crystal & symmetry & case & method & calculated Eg^dir [eV] & measured \\
\hline
wurtzite cadmium sulphide & - & +2% strain applied along the [11-20] axis & HSE06@PBE & 2.080 & unstrained CdS (P63mc): band gap = 2.5 eV \\
Pb2BiTaO6 & Amm2, #38 & - & HSE06@PBE & 2.803 & - \\
2H-aluminum nitride & - & +3.6% strain applied along the [11-20] axis & PBE & 3.791 & unstrained AlN (2H, P63mc): band gap = 6.2 eV (direct) \\
ScGe2SbTe5 & P3m1, #156 & (0001) biaxial strain, ε = +2.4% & HSE06 & 0.625 & - \\
niobium(V) oxide (Nb2O5) & Pmm2, #25 & - & HSE06@PBE & 3.958 & Nb2O5 (orthorhombic, Pbam): band gap = 3.5 eV \\
BaCaTi2O6 & Fm-3m, #225 & - & HSE06 & 3.339 & - \\
YAlS3 & Imma, #74 & - & HSE06@PBE & 2.192 & - \\
Hf3ZrSe8 & Pmm2 & - & PBE0@PBE & 1.783 & - \\
Al4PAs3 & Pmm2 & -2.4% biaxial strain in the (001) plane & r2SCAN & 1.798 & - \\
Hf2PdPtGeSi & Pmm2, #25 & - & PBE & 0.847 & - \\
GeSi7C8 & R3m, #160 & -3% strain applied along the [0001] axis & revPBE & 3.035 & - \\
AgBiS2 & R-3m & - & r2SCAN & 1.463 & - \\
CdZnO2 & Cm & +1.12% shear strain between [010] and [100] & r2SCAN & 0.437 & - \\
anatase-type stannic oxide & I4_1/amd, #141 & +3% strain applied along the [001] axis & r2SCAN & 2.708 & unstrained SnO2 (rutile, P42/mnm): band gap = 3.5 eV \\
Ba2CaAs2 & Cmc2_1, #36 & (001) in-plane biaxial strain of +3.6%, no out-of-plane cell relaxation & HSE06@PBE & 1.720 & - \\
WSiO4 & P-42_1m, #113 & - & GW (G₀W₀@PBE) & 0.516 & - \\